With DFT (PBE), we obtain for YbAs (space group Fm-3m) a bulk modulus of 58 GPa. As measured, it has a bulk modulus of 85 GPa (295 K, synchrotron powder X-ray diffraction under pressure).
Calculations on NbNi₃ (space group Pmmn) with PET-OMat (a learned potential that was trained on PBE), at its own relaxed structure and not DFT's yield a volume of 12.4 Å³/atom. In the lab, it shows a volume of 12.44 Å³/atom (diffraction).
With r2SCAN meta-GGA, we obtain for CuFeS₂ (space group I-42d) a volume of 18.0 Å³/atom. Experiment gives CuFeS2 (I-42d) a volume of 18.22 Å³/atom (diffraction).
Calculations on EuIn₂As₂ (space group P6₃/mmc) with r2SCAN+D4 yield a computed band gap of 0.00 eV. In experiments on EuIn2As2 (P63/mmc), the band gap is 0.1 eV (doped, infrared interband onset).
With optB86b-vdW, we obtain for skutterudite CeRu₄Sb₁₂ a formation energy of -0.30 eV/atom.
Calculations on wurtzite BeO (space group P63mc) with r2SCAN+D3 (remark: the highest of several in any direction) yield a LO phonon at Γ of 1123 cm⁻¹. Experimentally, it has a zone-centre LO phonon of 1095 cm⁻¹ (wurtzite, single crystal, E1).
With vdW-DF-cx, we obtain for B2 CoAl (space group Pm-3m) a lattice constant a of 2.830 Å. Experiment gives it a = 2.86 Å (CsCl type).
Calculations on NaCrSi2O6 (space group C2/c) with r2SCAN+D4 yield a spin moment of Cr of 2.40 μB. Measurements on it find an ordered moment of 2.3 μB (for Cr).
Calculations on SmBiW₂O₉ (space group Pnma) (structure relaxed at the r²SCAN level) with CAM-B3LYP (remark: 4f levels left out) yield a computed band gap of 7.34 eV.
With MS2, we obtain for zincblende InSb an elastic constant C33 of 59.9 GPa, an elastic constant C44 of 27.3 GPa and an elastic constant C66 of 27.3 GPa. In experiments on it, the C44 is 30.1 GPa (zincblende).
Calculations on Mo₂BC (space group Cmcm) with r2SCAN+rVV10 yield an isotropic shear modulus of 199 GPa, an isotropic Young's modulus of 500 GPa, an isotropic Poisson's ratio of 0.254, an elastic constant C11 of 566 GPa, an elastic constant C12 of 215 GPa and an elastic constant C13 of 225 GPa. In experiments on Mo2BC (Cmcm), the Young's modulus is 460 GPa (orthorhombic).
With vdW-DF-cx, we obtain for tetragonal KO₂ a volume of 16.8 Å³/atom. In experiments on it, the volume is 18.16 Å³/atom (diffraction).
With PBE0, we obtain for monticellite (CaMgSiO₄) a formation energy of -3.08 eV/atom. In experiments on CaMgSiO4 (Pnma), the formation enthalpy is -528.7 kcal/mol (monticellite, single crystal, 298 K).
With r2SCAN meta-GGA, we obtain for B2 TiCo an elastic constant C33 of 277 GPa, an elastic constant C44 of 91.5 GPa and an elastic constant C66 of 91.5 GPa. In experiments on it, the C44 is 68 GPa (rectangular parallelepiped resonance).
Calculations on A15 V₃Ge with DFT (PBE) yield a volume of 13.5 Å³/atom. Measurements on V3Ge (Pm-3n) find a volume of 13.55 Å³/atom (diffraction).
With DFT (PBEsol), we obtain for Cs₂AgInCl₆ double perovskite a volume of 28.0 Å³/atom. Experiment gives it a volume of 28.68 Å³/atom (213 K, diffraction).